At the PBE+D3 level, Ga3AsSb2 (Imm2) shows a mean atomic volume of 27 Å3/atom. According to DFT (LDA), Ga₄TeSe₂S (P3m1, trigonal) ((0001) in-plane biaxial strain of -1.2%) has a mean atomic volume of 24 Å3/atom. According to r2SCAN+rVV10, Co₂MgCd₃O₆ (P31m, trigonal) (remark: not the ground state) has a mean atomic volume of 14 Å3/atom. According to PET-OMat-S+D3(BJ) (machine-learned potential), PtSnS₄ (P3m1, trigonal) has a mean atomic volume of 20 Å3/atom. According to PET-OMAD-S (machine-learned potential), Ti₃ZrO₈ (P-4m2, tetragonal) ((110) in-plane biaxial strain of -2.4%) has a mean atomic volume of 12 Å3/atom. According to DFT-PBE, HfZrO₄ (P-4m2, tetragonal) ((001) in-plane biaxial strain of +2%) has a mean atomic volume of 12 Å3/atom. At the rev-vdW-DF2 level, GeBi₂Sb₂Te₇ (P-3m1, trigonal) ((0001) in-plane biaxial strain of +1%) shows a mean atomic volume of 33 Å3/atom. When In2S3 (R-3c) is measured, the volume is 21.83 Å³/atom (diffraction). At the DFT-r2SCAN level, In2S3 (Cc) shows a mean atomic volume of 26 Å3/atom. At the PET-OMat-S (machine-learned potential) level, BaLi2Se2 (I4/mmm) shows a mean atomic volume of 23 Å3/atom. At the GFN1-xTB (tight binding) level, Ga4PAs2Sb (Amm2) (+2% uniaxial strain along [010]) shows a mean atomic volume of 25 Å3/atom. According to PBE+D3(BJ), Sb₄O₃S₃ (C2, monoclinic) has a mean atomic volume of 22 Å3/atom. At the DFT-PBE level, Al₂Ga₂InAs₅ (Cm, monoclinic) (uniaxially strained by -1% along [010]) shows a mean atomic volume of 25 Å3/atom.